Simulation summary

With DFT-PBE, we obtain for tetragonal Bi2Cd (I4_122) a cell volume per atom of 36.2 Å^3/atom.
Calculations on tetragonal AgNaSe (P4/nmm) (biaxially strained by +1.5% in the (001) plane, cell otherwise fixed) with PBE+D3(BJ) yield a strain-induced change in total energy of 2.600 meV/atom and a ⟨σ∥⟩ (tension positive) of 1.321 GPa.
With DFT-r2SCAN, we obtain for trigonal Cd4SeTe3 (P3m1) (under biaxial strain of -1% in the (0001) plane) an out-of-plane strain normal to (0001) of 0.831 %.
When In (I4/mmm) is measured, the volume is 26.02 Å³/atom (diffraction). With DFT-PBEsol, we obtain for hcp In (P6_3/mmc) a cell volume per atom of 25.4 Å^3/atom.
With PBE+U, we obtain for hexagonal Mn3Sr2Ba2F14 (P-62m) an a-axis length of 6.999 Å and a lattice constant c of 7.688 Å.
With RPBE, we obtain for monoclinic CrFeSi2 (P2_1) a magnetic moment per atom of 0.27 μ_B/atom.
With MACE-MPA-0 (machine-learned potential), we obtain for GaAlO3 (R3) an energy relative to the R32 ordering of 1.155 meV/atom.
In the lab, unstrained SiO2 (phase not stated) shows a band gap of 9.0 eV (indirect). With HSE06@PBE, we obtain for SiO2 (P6222) (+1.5% biaxial strain in the (10-10) plane, other dimensions held) a calculated band gap of 7.30 eV.
With DFT-PBEsol, we obtain for tetragonal SnHfPb2O6 (P4/mmm) (remark: doubtful) a harmonic average of the effective mass of holes over crystal directions of 1.751 m₀.
Calculations on monoclinic SnP2 (P2_1/m) with DFT (LDA) (remark: doubtful) yield an average DOS within approximately ±0.2 eV of the Fermi level of 0.150 states/eV per atom.
With DFT-PBE, we obtain for monoclinic CaAg2O2 (C2/c) a cell volume per atom of 18.8 Å^3/atom.
With DFT-PBE, we obtain for CsSrBr3 (Pnma) (+3% biaxial strain in the (001) plane) an effective mass of electrons of 0.36 m₀.
Calculations on monoclinic MoZrTe4 (P2/m) with r2SCAN+rVV10 yield an average DOS within approximately ±0.2 eV of the Fermi level of 0.675 states/eV per atom.
With DFT (LDA), we obtain for monoclinic SnTiZr2Te8 (P2/m) (+3% strain applied along the [100] axis) a calculated band gap of 0.00 eV.
Calculations on Ti2TaAl3 (P4/mmm) with DFT (LDA) yield a theoretical density of 6.352 g cm⁻³, an average nearest-neighbour interatomic distance of 2.768 Å, an a-axis length of 2.768 Å, a lattice constant c of 12.20 Å and a mean first-shell distance ⟨R⟩ for the Al site of 2.931 Å.
Calculations on orthorhombic PbHg2Se2Te (Immm) with DFT-PBE (remark: doubtful: it includes the strain energy of another functional's geometry) yield a formation energy from the elements of -0.15 eV per atom.